Formula  Symmetry  System  experimental value  Theory  Remark  Result
Ta3NbMo4  P4/mmm  -  -  DFT-HSE06  -  DOS within ~0.4 eV of EF 0.619 states/eV per atom
Cd3HgS4  Pm  -  -  MS0  doubtful: it includes the strain energy of another functional's geometry  formation energy referenced to the R3m phases of CdS and HgS 1.255 meV/atom
TiZr2GeO8  Cmm2  nitrogen at the oxygen position (site 1 of 4), 1-in-16 replacement  -  DFT-HSE06  -  theoretical maximum bandgap in the neighbourhood of the Fermi energy 2.968 eV; theoretical energy gap between occupied and unoccupied states 2.968 eV; M_tot per cell 1 μ_B; highest spin magnetic moment among all atomic sites 0.602 μ_B
Ta3MoN4  P2/m  (110) surface, 5.0 Å film  -  DFT-PBEsol  -  work function Φ 4.65 eV
Ca3In12Sn  P4/mmm  Hg substituting for In (site 1 of 5), 1 in 24  -  DFT-r2SCAN  -  unit cell dimension a 4.651 Å; c-axis length 19.22 Å; average distance from the dopant site to its 12 nearest neighbors 3.310 Å; change in cell volume per atom -0.276 %
AcGaF6  R-3m  neutral F vacancy, 24-atom cell  -  MGGAC  -  M_tot per cell 1 μ_B; highest spin magnetic moment among all atomic sites 0.348 μ_B
NiCo5  P-62m  -  -  r²SCAN+rVV10  -  DOS within ~0.2 eV of EF 0.789 states/eV per atom; near-EF spin polarization -66.45 %; highest spin magnetic moment among all atomic sites 1.863 μ_B
ZnAu2Ni  P4/mmm  neutral gold antisite on the zinc site, simulation box of 32 atoms  -  N12  -  DOS within ~0.4 eV of EF 0.450 states/eV per atom
Zr3HfTi2Pd6  Cmmm  -  -  WC  -  DOS within ~0.4 eV of EF 1.036 states/eV per atom
ordered InTa0.5Nb0.5N2  P-6m2  neutral carbon in an interstitial position, simulation box of 32 atoms  -  DFT-PBEsol  -  DOS within ~0.4 eV of EF 0.126 states/eV per atom
Pd16Ta2Ti9  Fmm2  dopants on mutually distant sites  -  optB88-vdW  -  DOS within ~0.4 eV of EF 0.832 states/eV per atom
(001) pyroxene-type GaBiO3 surface  -  thickness t = 9.9 Å  -  r²SCAN+SOC  doubtful: it includes the strain energy of another functional's geometry  specific surface energy 1.39 J/m^2
(100) NbGaSr2O6 surface  I4/m  thickness t = 5.5 Å  -  DFT-HSE06  -  E_vac − E_CBM 1.23 eV
NiAuTe4  P2/m  As substituting for Au, 1 in 4  -  r²SCAN+rVV10+SOC  doubtful: it includes the strain energy of another functional's geometry  substitutional energy 0.30 eV
MoN  Pm-3m  neutral C interstitial, 24-atom cell  -  r²SCAN-L  -  DOS within ~0.4 eV of EF 0.350 states/eV per atom
monoclinic NbYO4  -  vanadium at the niobium position, 1-in-4 replacement  undoped NbYO4 (C2/c): band gap 4.4 eV (transmittance)  DSH  -  theoretical maximum bandgap in the neighbourhood of the Fermi energy 6.021 eV; theoretical energy gap between occupied and unoccupied states 6.021 eV